Simulation summary

r2SCAN+D3(BJ) predicts that triclinic C<sub>31</sub>H<sub>16</sub>Br<sub>2</sub>N<sub>9</sub> (P-1, triclinic) (external pressure of 3 GPa) has a distance from H to its farthest first-shell neighbor of 1.087 angstrom and a dilatation ΔV/V of -14.06 %.
GGA-PBEsol gives monoclinic Zn<sub>2</sub>Cd<sub>3</sub>Se<sub>3</sub>Te<sub>2</sub> (Cm, monoclinic) a calculated electronic band gap of 0.41 eV.
CAM-B3LYP predicts that triclinic C<sub>20</sub>H<sub>13</sub>Br<sub>2</sub>As (P-1, triclinic) has a calculated electronic band gap of 6.74 eV.
r2SCAN+D3(BJ) gives Hf3PtS2Se6 (P2/m) a volume per atom of 23.6 Å³ per atom.
r²SCAN predicts that tetragonal intermetallic TiRu<sub>5</sub>Al<sub>4</sub> (P4/mmm, tetragonal) (external pressure of 2.5 GPa) has a calculated electronic band gap of 0.00 eV.
evGW0+BSE gives orthorhombic NaNCO (Cmcm, orthorhombic) (at the lattice parameters of AgNCO) a binding energy of the lowest zero-momentum exciton of 3.461 eV, an optical gap (lowest bright exciton) of 8.103 eV and a 589 nm refractive index with excitonic contributions included of 1.516.
DFT-LDA predicts that monoclinic GeCl<sub>3</sub>F<sub>3</sub>Si (C2/m, monoclinic) (external pressure of 3 GPa) has a hole effective mass m<sub>h</sub>* harmonically averaged over directions of 1.326 m_0.
PET-MAD-S 1.6+D3(BJ) (machine-learned potential) gives tetragonal cadmium mercury selenide (CdHg<sub>4</sub>Se<sub>5</sub>) (I-4, tetragonal) (-4.5% biaxial strain parallel to (001)) a volume per atom of 28.3 Å³ per atom.
SevenNet-l3i5 (machine-learned potential) predicts that IrPtAg2Al4 (P4mm) has a lowest zone-center optical phonon frequency (negative if imaginary) of 22.76 cm^-1.
WC gives rutile-type ZrO<sub>2</sub> a volume per atom of 12.6 Å³ per atom. When ZrO2 (P21/c) is measured, the volume is 11.88 Å³/atom (diffraction).
mBEEF gives cubic intermetallic MgAu<sub>2</sub>Ga (Fm-3m, cubic) (+2.4% biaxial strain parallel to (001)) a density of states within about 0.2 eV of the Fermi energy of 0.255 states/eV per atom.
SCAN predicts that SrScO3 (Pm-3m) has a density of states within about 0.2 eV of the Fermi energy of 0.949 states/eV per atom.
r²SCAN gives tetragonal yttrium copper oxide (Y<sub>2</sub>Cu<sub>2</sub>O<sub>5</sub>) (P4<sub>2</sub>/m, tetragonal) (remark: without LO-TO splitting) a highest optical phonon frequency at Γ of 606 cm^-1.
HSE gives monoclinic cesium calcium zinc sulfide (Cs<sub>2</sub>CaZn<sub>2</sub>S<sub>4</sub>) (C2/m, monoclinic) ([010] axis strained uniaxially by +1%) a distance from Zn to its farthest first-shell neighbor of 2.445 angstrom and an average strain perpendicular to the loading direction of -0.230 %.
r²SCAN predicts that FeCo2PtN (P4/mmm) has a density of states within about 0.2 eV of the Fermi energy of 0.534 states/eV per atom, a degree of spin polarisation around E<sub>F</sub> of -68.78 % and a maximum site-projected spin moment of 2.940 μ_B.
vdW-DF-cx gives cubic Cu<sub>3</sub>PS<sub>4</sub> (P-43m, cubic) (remark: without LO-TO splitting) a highest optical phonon frequency at Γ of 422 cm^-1. Experimentally, Cu3PS4 (Pmn21) has a highest zone-centre phonon of 539 cm⁻¹ (298 K, A' mode, IR and Raman).